First-principles data

With SevenNet-l3i5 (machine-learned potential), we obtain for ordered PbZr0.5Ti0.5O3 in P4/mmm, No. 123 (initial symmetry P4/mmm) an enthalpy of formation of -2.32 eV atom⁻¹.
With rigid-ion Morse (force field), we obtain for Sr2TiSnO6 in P4/mmm, No. 123 a V/N of 12.8 Å³ per atom.
Calculations on NbCl5 in I4/m, No. 87 with PBE+D3(BJ) yield an enthalpy of formation of -1.28 eV atom⁻¹. In experiments on NbCl5 (C2/m), the formation enthalpy is -1.36 eV/atom (298 K).
Calculations on LiH in Fm-3m, No. 225 (-1.2% biaxial strain parallel to (111)) with GW (G0W0 from PBE) yield a calculated smallest valence-to-conduction band gap at the same k-point of 4.799 eV.
With hybrid DFT (HSE06), we obtain for ordered Hg0.6Zn0.2Cd0.2Se0.2Te0.8 in Cm, No. 8 (+2.4% biaxial strain parallel to (010)) a calculated smallest valence-to-conduction band gap at the same k-point of 0.165 eV.
With MACE-MPA-0 (machine-learned potential), we obtain for Cr3Mn3Pt2 in P-6m2, No. 187 a bulk elastic modulus of 97 GPa.
Calculations on TiO2 in Pnma (-1.5% biaxial strain in the (001) plane) with Buckingham (force field) (remark: doubtful: it relaxed to a cell whose proportions differ from the given one's by over 8%) yield a V/N of 16.9 Å³ per atom. As measured, unstrained TiO2 (P42/mnm) has a volume of 10.41 Å³/atom (diffraction).
With PBE+D3(BJ), we obtain for Bi2O2Se in I4/mmm a V/N of 18.8 Å³ per atom. Experiment gives it a volume of 18.49 Å³/atom (diffraction).
With DFT-PBEsol, we obtain for AuBe5-type ZrNi5 a total magnetic moment per atom of 0.05 μ_B/atom.
Calculations on ordered Cd0.5Hg0.5S0.5Te0.5 in P3m1, No. 156 (uniaxially strained by -1.2% along [0001]) with MACE-MPA-0 (machine-learned potential) yield a strain-induced change in total energy of 0.698 meV atom⁻¹ and an axial stress under uniaxial loading (tensile positive) of -0.580 GPa.
Calculations on HfV2O6 in C222, No. 21 (-2% biaxial strain parallel to (100)) with vdW-DF-C09 yield a total magnetic moment per atom of 0.22 μ_B/atom.
With DFT (LDA), we obtain for beta-NaFeO2-type ZnGeN2 a V/N of 11.0 Å³ per atom. In experiments on it, the volume is 11.40 Å³/atom (diffraction).